Calculations on CoCuNiSn₂ [P3m1] (+2% biaxial strain in the (11-20) plane) with r2SCAN+rVV10 yield a volume of 15.7 A^3/atom.
With r²SCAN, we obtain for ZrMnCo3Cu [R3m] (remark: doubtful) a volume of 13.2 A^3/atom.
With GGA-PBEsol, we obtain for CsN₂P [Fd3̄m] a volume of 13.7 A^3/atom.
With PET-OMAD-S+D3(BJ) (machine-learned potential), we obtain for Pb2CdI6 [P-31m] a volume of 36.3 A^3/atom.
Calculations on AuOs₂Sc₃ [P4/mmm] with PET-OMAD-S (machine-learned potential) yield a volume of 16.9 A^3/atom.
Calculations on ordered Ba₀.₅Sr₀.₅AgGa [P3̄m1] with MACE-MPA-0 (machine-learned potential) yield a volume of 28.3 A^3/atom.
With Hartree-Fock, we obtain for Al₅As₂Ga₂Sb₅ [R3m] (-1.2% uniaxial strain along [0001]) a volume of 28.2 A^3/atom.
Calculations on LiTiRhPb [F-43m] (+0.5% uniaxial strain along [001]) with r²SCAN yield a volume of 16.1 A^3/atom.
Calculations on MoN₂ [Fd3̄m] with HSE yield a volume of 24.9 A^3/atom.
With PET-OMat-S (machine-learned potential), we obtain for Na2TaBiO6 [R3] (-0.8% biaxial strain in the (0001) plane) a volume of 12.8 A^3/atom.
Calculations on BaO [F4̄3m] with PET-OMAD-S (machine-learned potential) yield a volume of 25.7 A^3/atom.
With GFN1-xTB (tight binding), we obtain for AlAs₂Ga₂P [I4̄m2] a volume of 22.7 A^3/atom.
With PET-OMAD-S (machine-learned potential), we obtain for ordered Sr₀.₅Ca₀.₅F₂ [P4/mmm] (1 + 1 superlattice) a volume of 14.6 A^3/atom.
With r2SCAN+D3(BJ)+SOC, we obtain for AgMg₃Zn₂ [P4/mmm] a volume of 17.1 A^3/atom.
With MACE-MPA-0 (machine-learned potential), we obtain for AgAu [P4/nmm] a volume of 18.0 A^3/atom.
With MACE-MPA-0 (machine-learned potential), we obtain for HfMn4Zn [F-43m] a volume of 13.2 A^3/atom.
Calculations on AlBiHK [P3m1] with r2SCANh yield a volume of 26.3 A^3/atom.
Calculations on ordered VS₀.₅Se₀.₅Te [P3m1] with r2SCAN+rVV10 yield a volume of 22.7 A^3/atom.
Calculations on Cl₂Pb₂SiSr [Immm] with optB88-vdW yield a volume of 32.3 A^3/atom.
With GGA-PBEsol, we obtain for ordered Si₀.₅Ge₀.₅ [Iba2] a volume of 19.3 A^3/atom.
With GAM, we obtain for SiTi₅ [Cmmm] a volume of 15.7 A^3/atom.
Calculations on ordered Sn₀.₅Ge₀.₅ [P3̄m1] (+0.8% biaxial strain in the (0001) plane) with SevenNet-0 (machine-learned potential) yield a volume of 30.3 A^3/atom.
Calculations on O₄SiZn₂ [I4̄2m] with r²SCAN yield a volume of 12.3 A^3/atom. Measurements on O4SiZn2 (R-3) find a volume of 12.46 Å³/atom (diffraction).
With GGA-PBEsol, we obtain for ordered Cs₀.₅Rb₀.₅ZnAs [P3̄m1] a volume of 28.8 A^3/atom.
With MACE-MPA-0 (machine-learned potential), we obtain for Ag₃AuSn [Cm] a volume of 19.1 A^3/atom.
With r²SCAN, we obtain for Na₂Rb₂Se₄Ti [C222] a volume of 34.6 A^3/atom.
With r²SCAN, we obtain for ScHfN [P-6m2] a volume of 15.4 A^3/atom.
Calculations on In2GaAlP4 [P3m1] (at 4 GPa) with GAM yield a volume of 22.2 A^3/atom.
Calculations on AgCu₃Ti₂ [P6̄m2] with HSE yield a volume of 14.2 A^3/atom.
Calculations on AlCuSn [F4̄3m] with r2SCAN+rVV10 yield a volume of 18.3 A^3/atom.
Calculations on CuYZn₄ [R3m] with HSE yield a volume of 16.9 A^3/atom.
Calculations on AsGa₃P₂ [I4̄m2] with SCAN+rVV10 yield a volume of 20.9 A^3/atom.